Simulation summary

compound, symmetry, case, experiment, functional, remark, result
tetragonal MnCo2InN, No. 123, under uniaxial strain of +1.6% in the [001] direction, -, mBEEF, -, average DOS within approximately ±0.2 eV of the Fermi level 0.389 states/eV per atom; spin polarization ratio near the Fermi energy -50.87 %; max. atomic spin moment ms 3.315 μB
MnFe2B4, Immm, -, -, PBEsol+DMFT, -, largest long-lived d-shell local moment in the paramagnetic state 1.059 μB; largest instantaneous d-shell magnetic moment 2.133 μB; quasiparticle mass renormalization 2.759
monoclinic tetradecafluoropentacene, No. 12, at 4 GPa, "C22F14 (P21/c): band gap = 2.5 eV (film, 10 nm)", DFT (LDA), -, calculated electronic band gap 1.8 eV
tetragonal Pd4CuNiIn6, No. 139, -, -, AM05, -, calculated electronic band gap 0.0 eV
triclinic Mg4TeSeS10, No. 2, at 1 GPa, -, DFT-HSE06, -, calculated electronic band gap 0.0 eV
tetragonal tantalum monophosphide, No. 109, under uniaxial strain of +0.8% in the [110] direction, -, HISS+SOC, -, volume 16 Å3/atom
zinc aluminate spinel, -, under uniaxial strain of +1% in the [110] direction, unstrained ZnAl2O4 (Fd-3m): volume = 9.44 Å³/atom (diffraction), PET-OMat-S (machine-learned potential), -, volume 10 Å3/atom
1T-VTe2, P-3m1, spins ferromagnetic, -, r2SCAN+D3(BJ), -, magnetic moment per atom 0.4 Bohr magnetons per atom
CsFeO6I, P312, at 5 GPa, -, rMGGAC, -, magnetic moment per atom 0.2 Bohr magnetons per atom
moganite (silicon(IV) oxide), -, -, -, DFT-r2SCAN, -, hole conductivity effective mass (directional harmonic mean) 3.081 mₑ
VMoGe3As, Cm, -, -, DFT-r2SCAN, -, density 8.180 g/cc; average nearest-neighbour interatomic distance 2.619 angstrom; lattice parameter along the a axis 8.180 angstrom; unit-cell parameter b 4.673 angstrom; unit-cell parameter c 9.340 angstrom; conventional unit cell angle β 90.01 °
monoclinic stannous sulfide, No. 11, (010)-plane biaxial strain: -1.5%, "unstrained SnS (herzenbergite, Pnma): density = 5.197 g/cm³ (calculated from cell, X-ray)", DFT-HSE06, -, lattice parameter along the a axis 4.273 angstrom; unit-cell parameter b 4.044 angstrom; unit-cell parameter c 5.908 angstrom; density 5.152 g/cc; average nearest-neighbour interatomic distance 2.619 angstrom; shortest S nearest-neighbour distance 2.619 angstrom
monoclinic Sc2ZnSnN4, No. 6, -, -, DFT-PBEsol, -, lattice parameter along the a axis 5.304 angstrom; unit-cell parameter b 3.463 angstrom; unit-cell parameter c 6.010 angstrom; density 4.964 g/cc; average nearest-neighbour interatomic distance 2.051 angstrom; conventional unit cell angle β 90.06 °
tetragonal Cr8Al, No. 139, under uniaxial strain of +1% in the [001] direction, -, MS2, -, average DOS within approximately ±0.2 eV of the Fermi level 0.692 states/eV per atom
monoclinic Ni3Si4, No. 12, -, -, SevenNet-l3i5 (machine-learned potential), -, ΔHf -0.4 eV per atom
orthorhombic Ag2HgGeS2Se2, No. 42, -, -, mBEEF, doubtful: it includes the strain energy of another functional's geometry, ΔHf -0.2 eV per atom
MnCoP, P4/nmm, -, -, MACE-MPA-0 (machine-learned potential), -, shear modulus (VRH average) 82.16 GPa; Young's modulus E in the Hill approximation 205.7 GPa; c11 213.1 GPa; c12 69.15 GPa; c13 104.6 GPa; c33 286.7 GPa
monoclinic Au2Co2TeO6, No. 12, (010)-plane biaxial strain: +3%, -, OFR2, -, average DOS within approximately ±0.4 eV of the Fermi level 0.137 states/eV per atom; spin polarization ratio near the Fermi energy -39.51 %; max. atomic spin moment ms 2.595 μB
monoclinic HfSi4C4Sn, No. 8, "+3% biaxial strain in (001), no Poisson relaxation", -, DFT-r2SCAN, -, average nearest-neighbour interatomic distance 1.966 angstrom; shortest Si nearest-neighbour distance 1.874 angstrom; longest Si bond length in the first coordination shell 1.970 angstrom
NiAs-type magnesium telluride, -, -, MgTe (F-43m): band gap = 3.5 eV (quoted in the Experimental column of Table 1), SCAN0, -, calculated lowest direct band-gap energy E_dir 3.869 eV
rhombohedral C5N4, No. 161, -, -, mTASK, doubtful, hole conductivity effective mass (directional harmonic mean) 3.727 mₑ
monoclinic SnWO5, No. 5, under uniaxial strain of +3% in the [010] direction, -, DFT-r2SCAN, -, lattice parameter along the a axis 12.66 angstrom; unit-cell parameter b 4.990 angstrom; unit-cell parameter c 5.492 angstrom; density 7.510 g/cc; average nearest-neighbour interatomic distance 1.905 angstrom; shortest W nearest-neighbour distance 1.776 angstrom
tetragonal SrGaAlSe4, No. 125, -, -, DFT-PBEsol, -, average electron effective mass 0.30 mₑ
monoclinic Sn3Si2GeN8, No. 8, at 10 GPa, -, MVS, -, average electron effective mass 0.34 mₑ